Within SevenNet-l3i5+D3(BJ) (machine-learned potential), tetragonal BaCa3S4 (P4/mmm) is found to have a bulk modulus B of 52 GPa. Within AM05, trigonal ZrTiC2 (P-3m1) (at the lattice parameters of ZrTiN2) is found to have a density of states N(E) averaged over approximately EF ± 0.2 eV of 0.169 states/eV per atom. WMoAl10 (P312) was studied in r2SCAN, where its bulk resistivity at room temperature equals 12 micro-ohm cm. rhombohedral Hg2Zn2S3Se (R3m) was studied in r2SCAN, where its me* equals 0.08 m_0. Within r2SCAN, tetragonal MgScCu (I4mm) is found to have a minimum optical phonon frequency ω_min at the Γ point (imaginary modes negative) of 176.9 cm-1, a phonon-limited in-plane resistivity ρab at 300 K of 16.42 micro-ohm cm, a phonon-induced electrical resistivity in the c direction at 300 K of 19.03 micro-ohm cm, an e-ph coupling constant of 0.408 and a mean free path of electrons at 300 K of 6.609 nm. Within DD-r²SCANH, triclinic ZnCdSn2P3As (P1) (+2% biaxial strain parallel to (001), zero out-of-plane strain) is found to have a calculated energy band gap of 0.9 eV. Within r2SCAN, rhombohedral HgCd3STe3 (R3m) (remark: doubtful: the gap is so narrow that the bands may be inverted) is found to have a hole effective mass (harmonic mean over directions) of 0.094 m_0. Within PBEsol, monoclinic AuInS4 (C2/m) is found to have a heat of formation of -0.1 eV/atom. β-V2O5 (P21/m) (-2.4% equibiaxial strain in (001)) was studied in SCAN+rVV10 (remark: doubtful: the cell isn't fully relaxed), where its strain energy Es equals 11.91 meV/atom and its average in-plane normal stress (+ tensile, − compressive) equals -7.565 GPa. Within rMS-RPBEl, orthorhombic Nb2CN (Pmma) is found to have a density of states N(E) averaged over approximately EF ± 0.2 eV of 0.458 states/eV per atom. rhombohedral Pb2Sn2SeTe3 (R3m) was studied in PBEsol, where its heat of formation equals -0.4 eV/atom. Within rVV10, tetragonal Sr5SSe4 (I4/mmm) (remark: doubtful) is found to have a me* of 0.39 m_0. Within PBEsol, trigonal MoCu2Au2 (P-3m1) (at the lattice parameters of MoPd2Au2) is found to have a density of states N(E) averaged over approximately EF ± 0.2 eV of 0.556 states/eV per atom. rutile SnO2 (ε_[110] = +0.8%, uniaxial) was studied in HISS, where its calculated energy band gap equals 4.3 eV. In the lab, unstrained SnO2 (P42/mnm) shows a band gap of 3.6 eV (300 K, optical). Within TPSS, CuSiAsTe (R3m) is found to have a density of states N(E) averaged over approximately EF ± 0.2 eV of 0.277 states/eV per atom and a mean magnitude of the group velocity on the Fermi surface of 4.054 10⁵ m/s. Within PBEsol+D3, monoclinic In2Sb2Te3Se3 (Pm) (remark: doubtful: the gap is so narrow that the bands may be crossed or inverted) is found to have a calculated energy band gap of 0.1 eV. Within HSE06, AuPt (Pmmn) is found to have a calculated energy band gap of 0.0 eV. When Au0.5Pt0.5 (alloy) is measured, the band gap is 0 eV (metallic, no gap). hexagonal ZrAuAl (P-6m2) was studied in r2SCAN, where its volumetric mass density equals 9.447 g/cc, its average nearest-neighbor distance ⟨dNN⟩ equals 2.714 Å, its lattice parameter a equals 4.424 Å, its lattice constant c equals 3.268 Å and its mean bond length between the Zr site and its 14 nearest neighbours equals 3.066 Å. tetragonal Sr4SbTe2Cl (I4/mmm) was studied in LDA, where its atomic volume equals 33 Å³/atom. CuAu-ordered InGaP2 (P-4m2) was studied in LDA, where its heat of formation equals -0.3 eV/atom. Within r2SCAN, monoclinic MgSnN2 (Cm) (remark: without LO-TO splitting) is found to have a highest phonon wavenumber at q = 0 (without LO–TO splitting) of 675 cm-1. Within r2SCAN, InSiP (R3m) is found to have a hole effective mass (harmonic mean over directions) of 0.240 m_0, a shear modulus (VRH average) of 42.99 GPa, a Hill Young's modulus EH of 108.1 GPa, a C11 of 133.0 GPa and a C12 of 46.37 GPa. zinc-blende GeC was studied in LDA, where its calculated energy band gap equals 1.6 eV. Sc3Ir2Cu (P4/mmm) was studied in r2SCAN, where its direction-averaged Drude plasma frequency equals 4.722 eV, its in-plane Drude plasma frequency equals 4.370 eV, its intraband plasma frequency ωp (E ∥ c) equals 5.358 eV, its directionally averaged resistivity–mean free path product equals 13.74 10⁻¹⁶ Ω m², its basal-plane resistivity scaling figure of merit (ρ0λ) equals 15.65 10⁻¹⁶ Ω m² and its c-axis resistivity scaling figure of merit (ρ0λ) equals 11.04 10⁻¹⁶ Ω m².